rigid-ion Morse (force field) run on normal spinel Mg2TiO4 finished: volume = 10.8 Å³/atom
PBE+D3(BJ) run on lanthanum niobium sulfide (LaNbS4) [Cm], external pressure of 2 GPa finished: distance from Nb to its farthest first-shell neighbor = 2.484 angstrom, volume change = -7.183 %
PBEsol run on gamma-Li3PO4, (001) plane strained biaxially by -2% finished: distance from O to its farthest first-shell neighbor = 1.553 angstrom, εzz (z normal to the (001) plane) = 1.508 %
BLYP run on polar orthorhombic HfO2 [Pca2_1] finished: volume = 11.8 Å³/atom; vs lab value: HfO2 (P21/c): volume 11.53 Å³/atom (diffraction)
PBE run on tungsten silicide (WSi2) [P6_422], fixed TaSi2 cell finished: single-crystal elastic constant C44 = 114.2 GPa
PBEsol run on GeSiO4 [P21/c], -1.5% uniaxial strain along [001] finished: distance from Si to its farthest first-shell neighbor = 1.834 angstrom, ⟨ε⊥⟩ = 0.418 %
vdW-DF-cx run on zirconium bromide (ZrBr) [R-3m], under biaxial strain of +2.4% in the (0001) plane, other dimensions fixed (remark: doubtful) finished: D(E) averaged from about 0.2 eV below to about 0.2 eV above EF = 0.167 states/eV per atom
SCAN run on lacunar spinel V4GaS8 [F-43m] (remark: doubtful: it includes the strain energy of another functional's geometry) finished: E_form = -1.13 eV per atom
PET-OMat-S (machine-learned potential) run on magnesium manganese oxide (Mg3MnO4) [C2/m] finished: isotropic shear modulus μ (Hill approximation) = 96.80 GPa, polycrystalline Young's modulus (Hill) = 237.4 GPa
r2SCAN run on TiSiO4 [Cmmm], (001) plane strained biaxially by -2% finished: E(ε) − E(0) = 12.18 meV/atom, half-trace of the in-plane stress tensor (compression negative) = -10.54 GPa
r²SCAN+rVV10 run on GeH2 [P2_12_12_1] finished: volume = 12.3 Å³/atom
PBE run on In2CuSn intermetallic [C2/m], external pressure of 0.5 GPa finished: volume = 23.6 Å³/atom
PBEsol run on α-Si3N4, (0001) plane strained biaxially by -1.2% finished: calculated Eg (direct) = 4.842 eV; vs lab value: unstrained Si3N4 (P31c): optical gap 5.6 eV (powder, diffuse reflectance edge)
PBE run on tantalum cobalt silicide (Ta2Co3Si) [P6_3/mmc] finished: unit cell dimension a = 4.846 angstrom, lattice parameter c = 7.543 angstrom
r2SCAN run on cesium platinum hydride (Cs2PtH6) [Fm-3m] finished: isotropic shear modulus μ (Hill approximation) = 5.64 GPa, polycrystalline Young's modulus (Hill) = 14.93 GPa, single-crystal elastic constant C11 = 21.14 GPa, single-crystal elastic constant C12 = 10.54 GPa, single-crystal elastic constant C44 = 5.88 GPa
PET-OMat-S (machine-learned potential) run on BiSbTe3, two-dimensional crystal finished: E_form = -0.18 eV per atom
MS2 run on rock-salt RbCl [Fm-3m] finished: volume = 36.4 Å³/atom; vs lab value: volume 35.60 Å³/atom (diffraction)
LDA run on Ag3Cu3Sn2 intermetallic [Pm], uniaxial [010] strain of -1.5% finished: volume = 15.5 Å³/atom
PBEsol run on HfCo6Ge4Si2 [P-6m2] finished: volume = 12.4 Å³/atom
PBE run on KRbAl2Ge2O8 [P3], +1% biaxial strain in the (0001) plane finished: volume = 16.7 Å³/atom
SevenNet-0+D3(BJ) (machine-learned potential) run on magnesium zinc rhodium oxide (MgZnRh4O8) [F-43m] finished: single-crystal elastic constant C11 = 153.6 GPa, single-crystal elastic constant C12 = 157.6 GPa, single-crystal elastic constant C44 = 30.56 GPa
PBEsol run on HfTaCN [P3m1], P3m1 order with 25% unlike pairs finished: calculated E_gap = 0.00 eV
MACE-MPA-0 (machine-learned potential) run on ZnIn2SiO6 [I4/m] finished: lowest optical phonon frequency at Γ (imaginary shown as negative) = -263.3 1/cm
r²SCAN+rVV10 run on Ti2SeTe3 [P3m1] finished: volume = 26.9 Å³/atom
r²SCAN+D3(BJ) run on GeSiN2O [Cc] finished: calculated E_gap = 4.25 eV
optB88-vdW run on cobalt platinum nickel silicide (CoPtNi2Si4) [Pm], uniaxial [100] strain of +1.6% finished: D(E) averaged from about 0.2 eV below to about 0.2 eV above EF = 0.281 states/eV per atom
MACE-MPA-0+D3(BJ) (machine-learned potential) run on B20 CoSi [P213], +4.5% shear strain between [001] and [110] finished: lowest optical phonon frequency at Γ (imaginary shown as negative) = 194.9 1/cm
MACE-MPA-0 (machine-learned potential) run on HfZr2SiO8 [Cmm2] finished: lowest optical phonon frequency at Γ (imaginary shown as negative) = 44.37 1/cm
MACE-MPA-0 (machine-learned potential) run on silver cadmium iron oxide (AgCd2FeO4) [P2/m] finished: volume = 13.3 Å³/atom
SevenNet-l3i5 (machine-learned potential) run on GaB2As3 [P3m1], fixed AlB2As3 cell finished: incompressibility = 76 GPa
PBEsol run on SbAlP2 [P-4m2] finished: D(E) averaged from about 0.2 eV below to about 0.2 eV above EF = 0.376 states/eV per atom, mean Fermi velocity ⟨vF⟩ = 5.166 10⁵ m/s
LAK run on Sb2Se2Te, sheet, +3% biaxial strain in its plane (remark: doubtful) finished: valence band maximum below the vacuum level = 5.94 eV